Computed values

formula & symmetry & system & theory & remark & highest zone-center phonon frequency [cm⁻¹] & experimental value \\
\hline
trigonal Mg$_2$N$_2$Zr & P-3m1, #164 & [0001] axis strained by -3%, remaining dimensions unchanged & HSE & without LO-TO splitting & 530 & - \\
trigonal As$_4$Au$_2$Ba$_3$Zn$_2$ & P-3m1, #164 & [1-100] axis strained by +3%, remaining dimensions unchanged & SevenNet-l3i5 (machine-learned potential) & without LO-TO splitting & 169 & - \\
elpasolite AlH$_6$K$_2$Li & - & under 1.5 GPa pressure & LDA & without LO-TO splitting & 1542 & - \\
InB3Sb2As2 & Amm2 & - & HSE & without LO-TO splitting & 626 & - \\
Cr3MnGa2 & P4mm & - & MACE-MPA-0 (machine-learned potential) & without LO-TO splitting & 279 & - \\
α-AgGaO2 & R-3m & +1% uniaxial strain along [11-20] & PET-OMAD-S (machine-learned potential) & without LO-TO splitting & 638 & unstrained AgGaO2 (3-layer polytype, R-3m): highest zone-centre phonon = 674 cm⁻¹ (powder, Raman) \\
tetragonal In$_2$N$_4$ScY & I4/mmm, #139 & under 4 GPa pressure & PET-OMat-S+D3(BJ) (machine-learned potential) & without LO-TO splitting & 517 & - \\
WNi2 & Immm & - & r²SCAN & without LO-TO splitting & 268 & - \\
MgY3C & Pm-3m & +3% uniaxial strain along [110] & HISS+SOC & without LO-TO splitting & 336 & - \\
tetragonal O$_2$Ru & P4$_2$/mnm, #136 & - & GFN1-xTB (tight binding) & without LO-TO splitting & 532 & highest zone-centre phonon = 715 cm⁻¹ (rutile, B2g, highest of Raman-active modes only, Raman scattering) \\
ScRu2GeP & I4mm & on the lattice of LaRu2GeP & GGA-PBEsol & without LO-TO splitting & 345 & - \\
monoclinic ClSbSe & C2/m, #12 & - & LDA & without LO-TO splitting & 223 & - \\
hexagonal CdCl$_3$Cs & P6$_3$/mmc, #194 & - & GGA-PBEsol & without LO-TO splitting & 250 & - \\
trigonal Bi$_2$Li$_5$Rb & P3m1, #156 & - & GGA-PBEsol & without LO-TO splitting & 426 & - \\
tetragonal AlCu$_6$Mo & P4/mmm, #123 & - & PET-OMat-S (machine-learned potential) & without LO-TO splitting & 309 & - \\
orthorhombic AlIn$_2$N$_4$Sc & Amm2, #38 & under 12 GPa pressure & r²SCAN & without LO-TO splitting & 714 & - \\